{"formula": "Ge6 Si5 Sn1", "sg": "Cm", "case": "+1.2% uniaxial strain along [100]", "xc": "DFT-PBE", "remark": "doubtful: the gap is so narrow that the bands may be inverted", "electron effective mass m* [mₑ]": 0.14}
{"formula": "B1 lead(II) selenide", "xc": "revPBE", "isotropic shear modulus μ (Hill approximation) [GPa]": 25.98, "isotropic Young's modulus in the Voigt–Reuss–Hill (VRH) scheme [GPa]": 64.92, "elastic modulus C11 [GPa]": 105.2, "elastic modulus C12 [GPa]": 12.17, "elastic modulus C44 [GPa]": 17.22, "Poisson's ratio (Hill)": 0.249, "lab value": "shear modulus 25.9 GPa (clausthalite), Young's modulus 66.9 GPa (clausthalite), C11 123.7 GPa (rock salt, 298 K), C12 19.8 GPa (rock salt, 195.8 K), C44 15.9 GPa (300 K), Poisson's ratio 0.28"}
{"formula": "ordered Au₃Sn₀.₅Ge₀.₅", "sg": "Pmm2", "xc": "PET-OMAD-S (machine-learned potential)", "isotropic shear modulus μ (Hill approximation) [GPa]": 18.66, "isotropic Young's modulus in the Voigt–Reuss–Hill (VRH) scheme [GPa]": 53.36, "Poisson's ratio (Hill)": 0.429, "isotropic aggregate VP [km/s]": 3.069, "vt (polycrystal) [km/s]": 1.079, "ΘD (elastic) [K]": 139.9}
{"formula": "ordered Cd₀.₅Zn₀.₅Se", "sg": "R3m", "xc": "DFT-PBEsol", "density ρ [g cm⁻³]": 5.532, "mean nearest-neighbor separation [Å]": 2.490, "cell parameter a [Å]": 4.132, "c-axis lattice parameter [Å]": 20.45, "closest interatomic contact involving cadmium [Å]": 2.598}
{"formula": "TiPt₂NiSi₄ (titanium platinum nickel silicide)", "sg": "Pm", "case": "-2% biaxial strain in the (010) plane", "xc": "DFT-PBEsol", "largest Ni–ligand distance in the first coordination shell [Å]": 2.476, "relative change in the (010) interplanar spacing [%]": 2.767}
{"formula": "ordered Ni₂Ge₀.₂₅Si₀.₇₅", "sg": "Imm2", "case": "at 6 GPa", "xc": "DFT-PBEsol", "largest Ni–ligand distance in the first coordination shell [Å]": 2.598, "volume change [%]": -2.557}
{"formula": "ordered PbS₀.₅Se₀.₂₅Te₀.₂₅", "sg": "P2/m", "xc": "DFT-PBE", "atomic volume [Å3/atom]": 29.8}
{"formula": "In2AlAsSb2", "sg": "P3m1", "case": "at 6 GPa", "xc": "DFT-PBEsol", "volume change [%]": -9.209}
{"formula": "orthorhombic Sb2Se3", "sg": "Pnma", "case": "-2.25% biaxial strain in the (100) plane", "xc": "r2SCAN+D3(BJ)", "cell parameter a [Å]": 12.32, "b-axis lattice constant [Å]": 3.896, "c-axis lattice parameter [Å]": 11.27, "density ρ [g cm⁻³]": 5.899, "mean nearest-neighbor separation [Å]": 2.651, "shortest bond length from Sb to its first coordination sphere [Å]": 2.609, "lab value": "Sb2Se3 (Pnma): a = 11.77, b = 3.962, c = 11.62 Å (diffraction, on the paper's own axes); unstrained Sb2Se3 (Pnma): density 5.81 g/cm³ (300 K)"}
{"formula": "HfVSe₄ (hafnium vanadium selenide)", "sg": "P3̄m1", "case": "+2% biaxial strain in the (0001) plane", "xc": "DFT-PBE", "magnetization M [μB/atom]": 0.19}
{"formula": "Ge1 N4 Si1 Sn1", "sg": "Cm", "case": "+1% biaxial strain in the (001) plane", "xc": "PET-OMat-S+D3(BJ) (machine-learned potential)", "energy difference ΔE with respect to the unstrained lattice [meV/atom]": 3.573, "mean biaxial stress (tension positive) [GPa]": 5.349}
{"formula": "MoNiSi2", "sg": "Pmn21", "xc": "PET-OMat-S (machine-learned potential)", "remark": "without LO-TO splitting", "highest phonon wavenumber at q = 0 (without LO–TO splitting) [1/cm]": 441}
{"formula": "Ba₂ZnS₃ (barium zinc sulfide)", "sg": "Pnma", "xc": "DFT-PBE", "directionally averaged hole effective mass (harmonic mean) [mₑ]": 0.684}
{"formula": "RuCo₂NiSi₈ (ruthenium cobalt nickel silicide)", "sg": "R3m", "case": "-4.5% uniaxial strain along [11-20]", "xc": "SevenNet-0 (machine-learned potential)", "atomic volume [Å3/atom]": 13.5}
{"formula": "yttrium orthoscandate (YScO₃)", "sg": "R3̄c", "xc": "DFT-PBE", "electron effective mass m* [mₑ]": 0.67}
{"formula": "monoclinic hafnium dioxide", "case": "+1% biaxial strain in the (001) plane", "xc": "PET-OMat-S (machine-learned potential)", "atomic volume [Å3/atom]": 11.8, "lab value": "unstrained HfO2 (P21/c): volume 11.53 Å³/atom (diffraction)"}